Simulation summary

MACE-MPA-0 (machine-learned potential) gives Al6ZnAgHf4 in C2/m, no. 12 a heat of formation of -0.40 eV per atom.
GGA-PBE predicts that NdFeO3 in Pm-3m (remark: not the ground state) has an electronic DOS in a window of about ±0.2 eV centered on the Fermi energy of 1.607 states/eV per atom, a spin polarization ratio near the Fermi energy of 57.83 % and a largest on-site spin moment of 3.147 μB. Experimentally, NdFeO3 (orthorhombic perovskite, Pnma) has an ordered moment of 4.6 μB (for Fe, neutron diffraction).
HSE06@PBE gives ZrSi2N4 in R3m, no. 160 (fixed GeSi2N4 cell) a theoretical band gap Eg of 3.30 eV.
PBE+U predicts that Mn4Cu3SrO12 in Im-3, no. 204 has a heat of formation of -1.71 eV per atom.
GGA-PBE gives Li3Bi in P63/mmc (-0.8% uniaxial strain along [0001]) (remark: doubtful) a relative permittivity εr (electronic contribution, averaged over directions) of 10.18 and a long-wavelength index of refraction (isotropic average) of 3.190.
HSE06 hybrid DFT predicts that stishovite (SiO2) in P42/mnm has a theoretical lowest direct bandgap of 7.110 eV. Measurements on it find an optical gap of 8.75 eV (single crystal, 290 K, optical absorption threshold).
GGA-PBE gives Cu2Ni3Sn2 in Cm (+1.2% biaxial strain in the (100) plane) an a-axis lattice constant of 10.81 angstrom, a lattice parameter b of 4.014 angstrom, a c of 5.339 angstrom, a theoretical density of 8.285 g/cm3, a mean nearest-neighbor separation of 2.427 angstrom and a minimum first-shell coordination distance d_min of Sn of 2.538 angstrom.
GGA-PBE gives GaInSc2N4 in Pmm2, no. 25 ((001) biaxial strain, ε = -0.5%) an a-axis lattice constant of 3.191 angstrom, a lattice parameter b of 4.532 angstrom, a c of 6.338 angstrom, a theoretical density of 5.987 g/cm3, a mean nearest-neighbor separation of 2.210 angstrom and a minimum first-shell coordination distance d_min of Ga of 2.181 angstrom.
SevenNet-l3i5 (machine-learned potential) gives Mg3Zn2O5 in R-3m (+3% uniaxial strain along [0001]) a V/N of 10.0 A^3/atom.
GGA-PBE predicts that Pt5NiGe2Si in Pm has a theoretical density of 14.85 g/cm3, a mean nearest-neighbor separation of 2.442 angstrom, an a-axis lattice constant of 6.519 angstrom, a lattice parameter b of 3.572 angstrom, a c of 6.621 angstrom and an interaxial angle β in the conventional cell of 118.9 degrees.
r2SCAN meta-GGA predicts that Ge7C in P3m1, no. 156 ((0001) biaxial strain, ε = +1.6%) has a V/N of 20.7 A^3/atom.
DFT-LDA gives SiGe in Imm2 a theoretical band gap Eg of 0.43 eV. In the lab, Si0.5Ge0.5 (alloy, amorphous) shows an optical gap of 1.43 eV (film, hydrogenated a-Si,Ge:H, about 50 at.% Ge, magnetron sputtered, Tauc plot).
r2SCAN+D3(BJ) predicts that AlTaS2Se2 in Pm has a heat of formation of -1.00 eV per atom.
DFT-LDA gives AgNi in Pm-3m, no. 221 (remark: doubtful: it includes the strain energy of another functional's geometry) an energy per atom referenced to the P4/mmm structure of 21.92 meV/atom.
GGA-PBE predicts that Rb2HgCrF6 in Fm-3m (remark: doubtful) has a theoretical density of 4.358 g/cm3, an a-axis lattice constant of 9.357 angstrom and an average Hg-site bond length (6 nearest neighbors) of 2.806 angstrom.
GGA-PBEsol gives K2SbNbO6 in Pmm2, no. 25 ((100) biaxial strain, ε = -1%) an average electron effective mass of 0.25 m_0.
GGA-PBE predicts that AlFe2BiO6 in R3, no. 146 (-4.5% biaxial strain parallel to (0001), zero out-of-plane strain) (remark: doubtful) has an average electron effective mass of 1.90 m_0.
DFT-LDA gives ordered CrS0.5Se0.5 in P4mm, no. 99 a heat of formation of -0.46 eV per atom.
GGA-PBEsol predicts that In4NPAs2 in Cm, no. 8 ((001) biaxial strain, ε = +1.6%) has a maximum distance from As to its first-shell neighbors of 2.682 angstrom and a strain perpendicular to the (001) plane of -1.765 %.
PET-MAD-S 1.6 (machine-learned potential) predicts that HfSiC2 in Cm, no. 8 has a bulk modulus of 193 GPa.
GGA-PBE gives tetragonal rutile tin dioxide (remark: without LO-TO splitting) a highest-frequency Γ mode without LO–TO splitting of 711 cm^-1. As measured, it has a highest zone-centre phonon of 777 cm⁻¹ (rutile, single crystal, B2g mode).
GGA-PBE gives Pb2ZrBa3O9 in P-3m1, no. 164 (remark: doubtful: it includes the strain energy of another functional's geometry) a heat of formation of -2.21 eV per atom.
PBE0@PBE gives SnHfSr2O6 in Fm-3m, no. 225 a theoretical lowest direct bandgap of 6.213 eV.
PET-OMat-S (machine-learned potential) gives Ga2InAlSb4 in P222, no. 16 a V/N of 25.2 A^3/atom.
GFN1-xTB (tight binding) predicts that ordered Al0.5Ga0.5P in P3m1, no. 156 has a bulk modulus of 69 GPa.
HSE06 hybrid DFT predicts that a two-dimensional crystal of VSe2 (vanadium diselenide) (remark: doubtful: the run may have ended in a false, metastable or unconverged electronic or spin state) has a net magnetization of 0.43 μ_B/atom.
PBE+D3 predicts that alpha-beryllium bromide (uniaxial [001] strain of -1.2%) has a theoretical band gap Eg of 5.39 eV.
LAK gives LaTiO3 (lanthanum titanium trioxide) in P3m1, no. 156 an electronic DOS in a window of about ±0.2 eV centered on the Fermi energy of 0.391 states/eV per atom, a spin polarization ratio near the Fermi energy of 100 % and a largest on-site spin moment of 0.895 μB. Experiment gives LaTiO3 (orthorhombic perovskite, GdFeO3-type, Pnma) an ordered moment of 0.57 μB (for Ti, neutron powder diffraction).
GGA-PBEsol gives hcp germanium in P63/mmc, no. 194 (remark: without LO-TO splitting) a highest-frequency Γ mode without LO–TO splitting of 136 cm^-1. Experimentally, Ge (P63/mmc) has a highest zone-centre phonon of 299.4 cm⁻¹ (nanostructure, doped, polarised micro-Raman at room temperature).
HSE06 hybrid DFT gives GeSiO4 in Ima2 (at 3 GPa) a theoretical lowest direct bandgap of 6.215 eV.
GGA-PBEsol gives NiLiP2O7 in C2, no. 5 ((100) biaxial strain, ε = +1.6%) a theoretical band gap Eg of 0.00 eV.
r2SCAN meta-GGA predicts that Nb2WTiO8 in Pmmm (remark: doubtful: it includes the strain energy of another functional's geometry) has a heat of formation of -2.59 eV per atom.